Calculated properties

Measurements on bulk ZnGeN2 (Pna21) find a band gap of 3.42 eV (powder). With HSE06@PBE, we obtain for the (010) surface plane of monoclinic ZnGeN$_2$ (P2$_1$/c, monoclinic) (15.9 Å slab) a calculated lowest direct band-gap energy E$_{dir}$ of 2.927 eV. With r²SCAN+D3(BJ), we obtain for the (11-20) surface plane of trigonal Ga$_2$AlAs$_3$ (P3m1, trigonal) (10.1 Å slab) a calculated lowest direct band-gap energy E$_{dir}$ of 1.437 eV. As measured, GaS (3-layer polytype, R-3m) has a band gap of 2.55 eV (film, room-temperature photoluminescence). With DFT (LDA), we obtain for a free-standing 2D crystal of rhombohedral GaS (R-3m, rhombohedral) (2L) a calculated lowest direct band-gap energy E$_{dir}$ of 1.886 eV. In the lab, bulk SiC (cubic, F-43m) shows a smallest direct gap of 6.0 eV (300 K). With HSE06@PBE, we obtain for the (10-10) surface plane of wurtzite SiC (H-terminated 13.3 Å slab) a calculated lowest direct band-gap energy E$_{dir}$ of 3.976 eV. With PBE+D3(BJ), we obtain for a sheet of PtSSe (P21/m) (3 layers) a calculated lowest direct band-gap energy E$_{dir}$ of 0.617 eV. Calculations on InGa3Se4 (Cm) with HSE06@PBE yield a calculated lowest direct band-gap energy E$_{dir}$ of 1.409 eV. With vdW-DF-cx, we obtain for monoclinic ordered Ge$_{0.5}$Si$_{0.5}$O$_2$ (P2$_1$/c, monoclinic) a calculated lowest direct band-gap energy E$_{dir}$ of 2.493 eV. Calculations on a free-standing 2D crystal of rhombohedral Hf$_2$TiSe$_6$ (R-3, rhombohedral) (thickness 1 layer) with PBE+D3(BJ) (remark: doubtful: the gap is so narrow that the bands may be crossed or inverted) yield a calculated lowest direct band-gap energy E$_{dir}$ of 0.603 eV. With HSE06@PBE, we obtain for the (001) surface plane of cubic ZnS$_2$ (Pa-3, cubic) (9.0 Å slab) a calculated lowest direct band-gap energy E$_{dir}$ of 2.870 eV. With DFT-PBE, we obtain for the (100) surface plane of orthorhombic ordered Ga$_{0.2}$Al$_{0.8}$P (Imm2, orthorhombic) (7.8 Å slab) a calculated lowest direct band-gap energy E$_{dir}$ of 1.477 eV. When bulk MgO (rock salt, Fm-3m) is measured, the band gap is 7.83 eV. With DFT-PBE, we obtain for the (001) surface plane of rock-salt MgO (17.0 Å slab) a calculated lowest direct band-gap energy E$_{dir}$ of 3.613 eV. With PBEsol+D3, we obtain for a free-standing 2D crystal of rhombohedral ordered AlSe$_{0.5}$S$_{0.5}$ (R3m, rhombohedral) (3L) a calculated lowest direct band-gap energy E$_{dir}$ of 2.210 eV. With HSE06@PBE, we obtain for rhombohedral CsSbF$_6$ (R-3, rhombohedral) a calculated lowest direct band-gap energy E$_{dir}$ of 7.380 eV. Experiment gives bulk Ta2O5 (Amm2) a band gap of 4.0 eV (powder, diffuse reflectance). Calculations on the (110) surface of Ta2O5 (Cmmm) (11.0 Å film) with HSE06@PBE yield a calculated lowest direct band-gap energy E$_{dir}$ of 4.792 eV. With DFT-r2SCAN, we obtain for a free-standing 2D crystal of hexagonal MoSeTe (P6$_3$mc, hexagonal) (2L) a calculated lowest direct band-gap energy E$_{dir}$ of 0.861 eV. Calculations on trigonal SrSnMoO$_6$ (P312, trigonal) with HSE06@PBE yield a calculated lowest direct band-gap energy E$_{dir}$ of 3.942 eV.